compound; symmetry; system; functional; remark; result; lab value
SnSi₇; I4̄2m, No. 121; pressurized to 1 GPa; hybrid DFT (HSE06); -; theoretical smallest direct gap 1.169 eV; -
ScInSb₂S₆; R3m, No. 160; -1.5% (0001) biaxial strain; rVV10; -; theoretical smallest direct gap 0.880 eV; -
CaZrO₃; R3c, No. 161; -; hybrid DFT (HSE06); -; theoretical smallest direct gap 6.152 eV; -
CsLiZnF₆; P312, No. 149; shear strain of +4.5% between the [112̄0] and [11̄00] directions; hybrid DFT (HSE06); doubtful; theoretical smallest direct gap 0.477 eV; -
Sr₂CaGaN₃; P4/mmm, No. 123; shear strain of +1.8% between the [110] and [001] directions; hybrid DFT (HSE06); -; "theoretical smallest direct gap 0.394 eV; energy relative to the unstrained cell 0.546 meV/atom; shear stress 0.524 GPa"; -
10H-SiC; P3m1; +0.5% uniaxial strain along [0001]; GLLB-SC; -; theoretical smallest direct gap 4.424 eV; unstrained SiC (cubic, F-43m): smallest direct gap = 6.0 eV (300 K)
CsAg₂Cl₃; Immm, No. 71; -; DFT (LDA); -; theoretical smallest direct gap 2.026 eV; -
Ga₅PAs₄; I4̄, No. 82; -; GW (G₀W₀@HSE06); -; theoretical smallest direct gap 1.976 eV; GaP0.2As0.8 (alloy, F-43m): band gap = 1.67 eV (polycrystal, 1e+17 carriers per cm³, 300 K, direct, electroreflectance)
ferroelectric LiNbO₃; R3c, No. 161; (0001) plane strained biaxially by +1%, remaining dimensions unchanged; DFT (LDA); -; theoretical smallest direct gap 3.570 eV; unstrained LiNbO3 (R3c): smallest direct gap = 4.0 eV (single crystal, 298 K, direct transition)
CaGeO₃; Pm3̄m, No. 221; lattice parameters set to CaSiO₃ values; hybrid DFT (HSE06); -; theoretical smallest direct gap 6.066 eV; -
Cs₂MgH₄; I4/mmm, No. 139; +1.2% (100) biaxial strain; hybrid DFT (HSE06); -; theoretical smallest direct gap 4.206 eV; -
Cd₃PClI₂; Pm, No. 6; -; hybrid DFT (HSE06); -; theoretical smallest direct gap 2.044 eV; -
SrTiO₃; R3c, No. 161; -; WC; -; theoretical smallest direct gap 2.126 eV; SrTiO3 (perovskite, Pm-3m): smallest direct gap = 3.75 eV (ellipsometry)
Al₄P₃As; R3m, No. 160; -; vdW-DF-cx; -; theoretical smallest direct gap 2.211 eV; -
WMoS₃Te; P3m1, No. 156; -; r2SCAN+D3(BJ); -; theoretical smallest direct gap 0.743 eV; -
ZnHg₃SeTe₃; R3m, No. 160; -; B3PW91; -; theoretical smallest direct gap 0.734 eV; -
CsK₄CuO₂Se; P4/mmm, No. 123; +0.75% [001] uniaxial strain; hybrid DFT (HSE06); -; theoretical smallest direct gap 2.576 eV; -
NaLaSe₂; R3̄m, No. 166; -; DFT-PBEsol; -; theoretical smallest direct gap 2.582 eV; -
CdThF6; Fm-3m; on the lattice of CaThF6; optB86b-vdW; -; theoretical smallest direct gap 6.084 eV; -
Na₂TlPS₄; I4̄2m, No. 121; -; DFT (r2SCAN); -; theoretical smallest direct gap 3.146 eV; -
Rb₂PdF₂Cl₂; Pmm2, No. 25; -; DD-RSH-CAM; -; theoretical smallest direct gap 6.766 eV; -
CdO; R3m, No. 160; -; PBE0; -; theoretical smallest direct gap 1.742 eV; CdO (rocksalt, Fm-3m): smallest direct gap = 2.3 eV (optical band gap)
Sc₂Se₃; P2₁/m, No. 11; -; LAK; -; theoretical smallest direct gap 1.602 eV; Sc2Se3 (Fddd): band gap = 2.13 eV
RbScTe₂; P3̄m1, No. 164; -; PBEsol+SOC; -; theoretical smallest direct gap 0.778 eV; -
Ca₄Po₃Te; Pm3̄m, No. 221; +2.4% (001) biaxial strain; DFT (LDA); -; theoretical smallest direct gap 1.344 eV; -
Ga₄PAs₃; I4̄2m, No. 121; -; hybrid DFT (HSE06); -; theoretical smallest direct gap 1.706 eV; Ga4PAs3 (alloy, F-43m): band gap = 1.72 eV (film, photoluminescence)
LuMoO₄Br; P1̄, No. 2; +1.6% [001] uniaxial strain, lateral dimensions fixed; MGGAC; -; theoretical smallest direct gap 2.975 eV; -
B₄N₃P; Cm, No. 8; -0.5% (001) biaxial strain; B1WC; -; theoretical smallest direct gap 1.944 eV; -
SrAl₂O₄; C2, No. 5; -; DD-r2SCANH; -; theoretical smallest direct gap 8.116 eV; SrAl2O4 (P21): optical gap = 6.5 eV (onset of fundamental absorption in VUV spectra)
Sc2GaN3; Pmmm; -; hybrid DFT (HSE06); -; theoretical smallest direct gap 1.693 eV; -
CuAg₂C₃N₃S₃; Cm, No. 8; +3.6% (001) biaxial strain; hybrid DFT (HSE06); -; "theoretical smallest direct gap 3.429 eV; energy relative to the unstrained cell 6.762 meV/atom; mean in-plane stress, positive in tension 1.297 GPa"; -
zinc-blende GaN; F4̄3m, No. 216; pressurized to 12 GPa; hybrid DFT (HSE06); -; theoretical smallest direct gap 3.450 eV; GaN (zincblende, F-43m) at ambient pressure: band gap = 3.3 eV (0 K, direct)